Calculations on Sn6S3Se2Te in P4/mmm, no. 123 with PET-MAD-S 1.6 (machine-learned potential) yield a lowest optical phonon at the zone centre (negative if imaginary) of -122.4 cm⁻¹.
With r²SCAN, we obtain for Ga4AsN3 in Cm a density of states within about 0.2 eV of the Fermi level of 0.059 states/eV per atom.
With GGA-PBEsol, we obtain for CuAl2-type Mo2B a volume of 12.0 Å³ per atom. Experiment gives it a volume of 12.15 Å³/atom (diffraction).
With SevenNet-0 (machine-learned potential), we obtain for Mn3CuZn4 in Im-3m a shear modulus (Hill average) of 18.52 GPa, a Young's modulus (Hill average) of 51.29 GPa and a Poisson's ratio (Hill average) of 0.385.
Calculations on Ti3WSi4 in Pmm2, no. 25 with PET-MAD-S 1.6 (machine-learned potential) (remark: without LO-TO splitting) yield a top optical phonon of 429 cm⁻¹.
With GGA-PBEsol, we obtain for PbSnS2 in P4/mmm, no. 123 (+4.5% [110]/[001] shear strain) (remark: without LO-TO splitting) a top optical phonon of 148 cm⁻¹.
Calculations on Ni2Co2Ti3Si5 in Pmm2, no. 25 (+1% biaxial strain parallel to (001)) with GGA-PBE yield a volume of 14.3 Å³ per atom.
With AM05, we obtain for Co2Al2WTi in Imm2, no. 44 a theoretical band gap of 0.00 eV.
Calculations on ordered Ga0.75Al0.25N in Pm, no. 6 with GW (G0W0 from PBEsol) yield a theoretical band gap of 3.70 eV. In experiments on Ga0.75Al0.25N (alloy, amorphous), the optical gap is 4.1 eV (film, from transmission cutoff near 300 nm, UV-visible transmission).
With PET-OMat-S (machine-learned potential), we obtain for ordered Ge1.5Si1.5N4 in P-6, no. 174 (+1% axial strain in the [0001] direction) a volume of 11.7 Å³ per atom.
Calculations on Au2S in Pn-3m with rSCAN (remark: doubtful: it includes the strain energy of another functional's geometry) yield an energy of formation of -0.09 eV per atom.
Calculations on ScN in P6_3/mmc, no. 194 (initial structure: NiAs type) with GGA-PBE yield an elastic Debye temperature of 782.5 K. In the lab, ScN (Fm-3m) shows a Debye temperature of 721 K.
With rVV10, we obtain for Y2Ge2Te5 in P3m1, no. 156 (P3m1-type order, 36% pairs of dissimilar atoms) a volume of 32.4 Å³ per atom.
Calculations on SnCuAg2 in Pmm2, no. 25 (+1% axial strain in the [001] direction) with GGA-PBEsol yield a density of states within about 0.2 eV of the Fermi level of 0.273 states/eV per atom, an energy relative to the unstrained cell of 0.363 meV/atom and a uniaxial stress, positive in tension of 0.605 GPa.
Calculations on orthorhombic FeS2 with HSE06 yield a theoretical band gap of 2.11 eV.
With GGA-PBE, we obtain for hcp Ru in P63/mmc a density of 12.20 g/cm³, a mean distance to the nearest neighbour of 2.661 Å, a lattice constant a of 2.720 Å, a lattice constant c of 4.296 Å and a mean distance from the Ru site to its 12 nearest neighbours of 2.690 Å. In the lab, it shows a density of 12370 kg/m³ (293 K) and a = 2.7, c = 4.28 Å (hcp, 298 K).
Calculations on a free-standing 2D crystal of CsF with LDA yield a hole mass (harmonic mean over directions) of 1.143 m_e.
Calculations on NbTaNa2O6 in P4/mmm, no. 123 with GGA-PBEsol yield a volume of 12.3 Å³ per atom.
Calculations on PbF2 in Fm-3m (+1.5% biaxial strain in the (111) plane) with GGA-PBEsol (remark: doubtful) yield a static permittivity of 33.7. Experimentally, unstrained PbF2 (cubic, Fm-3m) has a static permittivity of 29.3.
With r²SCAN, we obtain for Ga2Al3P5 in R3m a hole mass (harmonic mean over directions) of 0.314 m_e.
Calculations on ordered Pb3P0.5As1.5 in R-3m, no. 166 (+0.5% biaxial strain parallel to (0001)) with PET-OMAD-S (machine-learned potential) yield a volume of 32.5 Å³ per atom.
Calculations on 4H-SiC (-0.5% axial strain in the [0001] direction) with PBEsol+D3(BJ) yield a theoretical smallest direct gap of 3.477 eV. In the lab, unstrained SiC (3C, F-43m) shows a smallest direct gap of 5.8 eV (X5v-X1c critical point transition, assigned with band calculation, reflectivity).
Calculations on LiBS2 in P3m1, no. 156 (-2% axial strain in the [0001] direction) with LDA yield a hole mass (harmonic mean over directions) of 0.890 m_e, an energy relative to the unstrained cell of 2.555 meV/atom and a uniaxial stress, positive in tension of -2.742 GPa.
Calculations on Al4Co3 in Cm, no. 8 with GGA-PBE yield a volume of 13.1 Å³ per atom.
With SevenNet-l3i5 (machine-learned potential), we obtain for SrBaRu2O6 in I-42m a volume of 13.1 Å³ per atom.
With r²SCAN, we obtain for Ge2Si in I4/mmm, no. 139 a volume of 19.0 Å³ per atom.
Calculations on CaIrO3-type Ga2O3 with r²SCAN+D4 yield an energy relative to the C2/m structure of 269.5 meV/atom.
Calculations on Fe6Ru in C2/m, no. 12 with LDA yield a net moment of 1.99 μB per atom.
Calculations on NaP2BiSe6 in P21 with PET-OMat-S (machine-learned potential) yield a volume of 26.9 Å³ per atom.
Calculations on half-Heusler PdScSb with LDA yield a theoretical band gap of 0.31 eV. In the lab, it shows a band gap of 0.23 eV.
With GGA-PBEsol, we obtain for In3ScY2N6 in C2, no. 5 (remark: doubtful) a hole mass (harmonic mean over directions) of 0.529 m_e.
With LDA, we obtain for ordered Ru2Ge0.5Si0.5 in P-6m2, no. 187 a density of states within about 0.2 eV of the Fermi level of 1.468 states/eV per atom and a largest spin moment on one atom of 0.000 μB.